DFT results

Ru<sub>3</sub>OsAl<sub>8</sub> in No. 71; GGA-PBEsol; polycrystalline longitudinal elastic wave velocity v<sub>l</sub>: 7.138 km/s; polycrystalline transverse sound velocity: 4.337 km/s; elastic Debye temperature θ<sub>D</sub>: 596.0 K
TiZr<sub>2</sub>NbN<sub>4</sub> in No. 187; PET-MAD-S 1.6 (machine-learned potential); atomic volume: 11 Å³/atom
YScP<sub>2</sub>O<sub>8</sub> in No. 119; DFT-LDA; effective mass of electrons: 2.75 m_0
Hf<sub>4</sub>SiGe<sub>3</sub>S<sub>4</sub> in No. 121; GGA-PBEsol; K<sub>0</sub>: 142 GPa
HfSiO in No. 129; GGA-PBEsol; mean density of states in a window of roughly ±0.2 eV centred on E<sub>F</sub>: 0.172 states/eV per atom; G<sub>H</sub>: 118.5 GPa; Young's modulus E in the Hill approximation: 294.5 GPa; C<sub>11</sub>: 330.9 GPa; C<sub>12</sub>: 119.4 GPa; C<sub>13</sub>: 90.21 GPa
YAg<sub>2</sub>B<sub>2</sub>C in No. 139; GGA-PBEsol; mass density: 7.011 g/cm³; mean distance to the closest neighbouring atom: 1.946 Å; unit-cell edge length a: 3.735 Å; lattice parameter c: 11.49 Å; average distance from the Ag site to its 4 nearest neighbors: 2.350 Å
K2PtCl6-type Rb<sub>2</sub>WCl<sub>6</sub>; DFT-LDA; computed electronic band gap: 0.0 eV
LaAlO<sub>3</sub> in No. 187; DFT-LDA; atomic volume: 16 Å³/atom; vs experimental value: LaAlO3 (Pm-3m): volume 11.08 Å³/atom (diffraction)